{"formula": "Cs2PbCl2At2", "sg": "I4/mmm", "xc": "DFT (r2SCAN)", "remark": "without LO-TO splitting", "highest Γ-point phonon frequency [cm^-1]": 114}
{"formula": "WSSe", "sg": "R3m", "case": "+0.5% biaxial strain in the (0001) plane", "experimental value": "WSSe (Janus 2H-type monolayer, P3m1): highest zone-centre phonon = 423 cm⁻¹ (monolayer, 10 K, Raman)", "xc": "r2SCAN+D3(BJ)", "remark": "without LO-TO splitting", "highest Γ-point phonon frequency [cm^-1]": 422}
{"formula": "TaBiO5", "sg": "C2/c", "xc": "PET-OMat-S (machine-learned potential)", "remark": "without LO-TO splitting", "highest Γ-point phonon frequency [cm^-1]": 876}
{"formula": "Pb4Cd2Se5Te", "sg": "No. 164", "case": "(0001)-plane biaxial strain: +1.5%", "xc": "hybrid DFT (HSE06)", "remark": "without LO-TO splitting", "highest Γ-point phonon frequency [cm^-1]": 151}
{"formula": "NbTe2IBr", "sg": "P-1", "xc": "HSE06+D3(BJ)", "remark": "without LO-TO splitting", "highest Γ-point phonon frequency [cm^-1]": 277}
{"formula": "intermetallic CaCu2Zn2", "sg": "No. 139", "xc": "DFT (r2SCAN)", "remark": "without LO-TO splitting", "highest Γ-point phonon frequency [cm^-1]": 214}
{"formula": "Au2Al2SeS3", "sg": "No. 5", "xc": "DFT (PBEsol)", "remark": "without LO-TO splitting", "highest Γ-point phonon frequency [cm^-1]": 420}
{"formula": "solid hydrogen peroxide (HO)", "case": "at a pressure of 6 GPa", "xc": "HSE06+D3", "remark": "without LO-TO splitting", "highest Γ-point phonon frequency [cm^-1]": 3329}
{"formula": "Nb4VCN4", "sg": "No. 187", "xc": "PET-OMat-S (machine-learned potential)", "remark": "without LO-TO splitting", "highest Γ-point phonon frequency [cm^-1]": 681}
{"formula": "intermetallic Co3Ag2Al", "sg": "No. 12", "xc": "PET-OMat-S (machine-learned potential)", "remark": "without LO-TO splitting", "highest Γ-point phonon frequency [cm^-1]": 288}
{"formula": "GeSiS4", "sg": "No. 82", "xc": "PET-MAD-S 1.6 (machine-learned potential)", "remark": "without LO-TO splitting", "highest Γ-point phonon frequency [cm^-1]": 512}
{"formula": "copper tin chloride Cu2SnCl6", "sg": "No. 146", "case": "(0001)-plane biaxial strain: +3%", "xc": "HSE06+D3(BJ)", "remark": "without LO-TO splitting", "highest Γ-point phonon frequency [cm^-1]": 299}
{"formula": "strontium iridium hydride Sr2IrH5", "sg": "No. 107", "case": "ε_[001] = +3.6%, uniaxial", "xc": "DFT-LDA", "remark": "without LO-TO splitting", "highest Γ-point phonon frequency [cm^-1]": 1978}
{"formula": "Ti2WPd", "sg": "P4/mmm", "xc": "EAM (force field)", "remark": "without LO-TO splitting", "highest Γ-point phonon frequency [cm^-1]": 248}
{"formula": "intermetallic MgPtPd2", "sg": "No. 123", "case": "(001)-plane biaxial strain: -2%", "xc": "vdW-DF-cx", "remark": "without LO-TO splitting", "highest Γ-point phonon frequency [cm^-1]": 296}
{"formula": "chalcopyrite AgGaTe2", "case": "(110)-plane biaxial strain: -1.5%", "xc": "DFT (r2SCAN)", "remark": "without LO-TO splitting", "highest Γ-point phonon frequency [cm^-1]": 207}
{"formula": "Cu2GaBS4", "sg": "I-4", "case": "+4.5% uniaxial strain along [100]", "xc": "PET-OMAD-S+D3(BJ) (machine-learned potential)", "remark": "without LO-TO splitting", "highest Γ-point phonon frequency [cm^-1]": 629}
{"formula": "CuCrSe2", "sg": "R3m", "case": "at 15 GPa", "xc": "hybrid DFT (HSE06)", "remark": "without LO-TO splitting", "highest Γ-point phonon frequency [cm^-1]": 355}
{"formula": "Hg3As2I2", "sg": "C2/m", "xc": "MACE-MPA-0+D3(BJ) (machine-learned potential)", "remark": "without LO-TO splitting", "highest Γ-point phonon frequency [cm^-1]": 204}
{"formula": "Ge3SnS2Se2", "sg": "Cmmm", "xc": "PET-MAD-S 1.6 (machine-learned potential)", "remark": "without LO-TO splitting", "highest Γ-point phonon frequency [cm^-1]": 210}
{"formula": "intermetallic ZrVW2", "sg": "No. 123", "xc": "optPBE-vdW", "remark": "without LO-TO splitting", "highest Γ-point phonon frequency [cm^-1]": 280}
{"formula": "lithium gallium sulfide LiGaS2", "sg": "No. 122", "xc": "PET-MAD-S 1.6 (machine-learned potential)", "remark": "without LO-TO splitting", "highest Γ-point phonon frequency [cm^-1]": 377}
{"formula": "Nb4B2SnTe", "sg": "No. 187", "case": "+2.4% strain along the [11-20] axis, no transverse cell relaxation", "xc": "DFT (PBEsol)", "remark": "without LO-TO splitting", "highest Γ-point phonon frequency [cm^-1]": 629}
{"formula": "hafnium carbide Hf2C", "sg": "No. 166", "xc": "DFT (PBEsol)", "remark": "without LO-TO splitting", "highest Γ-point phonon frequency [cm^-1]": 609}
{"formula": "PbSi3CGe3", "sg": "No. 38", "case": "+2.25% biaxial strain parallel to (010), zero out-of-plane strain", "xc": "DFT (PBEsol)", "remark": "without LO-TO splitting", "highest Γ-point phonon frequency [cm^-1]": 609}
{"formula": "L12 Pd3Ag", "case": "(001)-plane biaxial strain: -2.25%", "xc": "optB88-vdW", "remark": "without LO-TO splitting", "highest Γ-point phonon frequency [cm^-1]": 216}
{"formula": "intermetallic CuSn4", "sg": "No. 68", "case": "ε_[010] = -2%, uniaxial", "xc": "DFT (r2SCAN)", "remark": "without LO-TO splitting", "highest Γ-point phonon frequency [cm^-1]": 155}
{"formula": "alpha-VIr", "xc": "PET-OMat-S (machine-learned potential)", "remark": "without LO-TO splitting", "highest Γ-point phonon frequency [cm^-1]": 310}
{"formula": "ceria (CeO2)", "sg": "No. 225", "case": "(111)-plane biaxial strain: +1.5%", "experimental value": "unstrained CeO2 (fluorite, Fm-3m): highest zone-centre phonon = 465 cm⁻¹", "xc": "hybrid DFT (HSE06)", "remark": "without LO-TO splitting", "highest Γ-point phonon frequency [cm^-1]": 444}
{"formula": "Ag2TeF6", "sg": "P-31m", "xc": "AM05", "remark": "without LO-TO splitting", "highest Γ-point phonon frequency [cm^-1]": 474}
{"formula": "CsClF", "sg": "No. 139", "xc": "DFT (r2SCAN)", "remark": "without LO-TO splitting", "highest Γ-point phonon frequency [cm^-1]": 412}
{"formula": "cesium mercury selenide Cs2HgSe2", "sg": "No. 139", "xc": "DFT (r2SCAN)", "remark": "without LO-TO splitting", "highest Γ-point phonon frequency [cm^-1]": 259}